Calculated properties

At the r²SCAN level, TiW [Cmmm] shows a volume of 16 Å³/atom.
According to GGA-PBE, perovskite strontium ferrate(IV) (spins alternating (110) planes) has a volume of 12 Å³/atom.
At the PBE+D3(BJ) level, AlB3N4 [C2/m, no. 12] (at 4 GPa) shows a volume of 9 Å³/atom.
According to PET-OMat-S (machine-learned potential), Cr4AlSnC2 [P-6m2] has a volume of 12 Å³/atom.
According to GGA-PBEsol, rutile germanium dioxide [P42/mnm, no. 136] has a volume of 10 Å³/atom. In experiments on it, the volume is 9.26 Å³/atom (diffraction).
At the GGA-PBE level, Sr2HfRuO6 [P4/mmm, no. 123] (at 5 GPa) shows a volume of 13 Å³/atom.
At the PET-MAD-S 1.6 (machine-learned potential) level, ordered Mo0.5W0.5B4 [C2/m, no. 12] (+2.4% uniaxial strain along [001]) shows a volume of 9 Å³/atom.
At the GGA-PBE level, AuAsO2 [R-3m, no. 166] shows a volume of 15 Å³/atom.